DFT results

hexagonal tungstic oxide (P6/mmm, #191) (+3.38% [11̄00]/[0001] shear strain) was studied in AM05 (remark: doubtful), where its hole effective mass (harmonic mean over directions) equals 1.822 mₑ.

TiSn₂Ge₃Se₁₂ (P1, #1) was studied in r2SCAN meta-GGA (remark: doubtful), where its hole effective mass (harmonic mean over directions) equals 1.083 mₑ.

C₁₆H₁₁BrO (P2₁/c, #14) (at a pressure of 1.5 GPa) was studied in r2SCAN+rVV10, where its hole effective mass (harmonic mean over directions) equals 3.097 mₑ.

Within DFT (PBEsol), GdCdAsO (P4/nmm) is found to have a hole effective mass (harmonic mean over directions) of 0.244 mₑ and a largest local magnetic moment (spin contribution) of 6.763 μ_B.

Within PBEsol+U, sodium uranate(V) (NaUO₃) (Pm3̄m, #221) is found to have a hole effective mass (harmonic mean over directions) of 0.705 mₑ and a largest local magnetic moment (spin contribution) of 1.076 μ_B. Experiment gives NaUO3 (Pnma) an ordered moment of 0.2 μB (for U, roughly, at a low temperature, by neutron diffraction, on a powder).

fcc krypton (Fm3̄m, #225) was studied in sX-LDA (remark: doubtful), where its hole effective mass (harmonic mean over directions) equals 2.209 mₑ.

ordered Sb₂S₀.₅Se₁.₅Te (R3m, #160) (biaxial ε_∥ = -3%, (0001) plane) was studied in r2SCAN+rVV10, where its hole effective mass (harmonic mean over directions) equals 3.064 mₑ.

Within r2SCAN meta-GGA, Lu₂Sr₃O₅Te (P4/mmm, #123) is found to have a hole effective mass (harmonic mean over directions) of 0.712 mₑ, a polycrystalline shear modulus in the Voigt-Reuss-Hill approximation of 37.80 GPa, a polycrystalline Young's modulus (Hill) of 98.06 GPa, a C11 of 161.2 GPa and a C12 of 96.21 GPa.

Within MS2, SnHfO₄ (P4̄m2, #115) (at a pressure of 3 GPa) is found to have a hole effective mass (harmonic mean over directions) of 1.464 mₑ.

Within optPBE-vdW, Tl₂LaNaI₆ (R3, #146) is found to have a hole effective mass (harmonic mean over directions) of 1.510 mₑ.

SnMnTl₄F₁₂ (R3̄m, #166) (biaxial ε_∥ = +0.5%, (0001) plane) was studied in r2SCAN meta-GGA, where its hole effective mass (harmonic mean over directions) equals 2.152 mₑ, its largest local magnetic moment (spin contribution) equals 2.768 μ_B, its energy relative to the unstrained structure equals -0.095 meV atom⁻¹ and its avg. in-plane stress (+ = tension) equals 0.140 GPa.

Within HSE06+D3(BJ), C₆Al₂Cl₁₀N₂S₄ (P1̄, #2) (remark: doubtful) is found to have a hole effective mass (harmonic mean over directions) of 3.317 mₑ.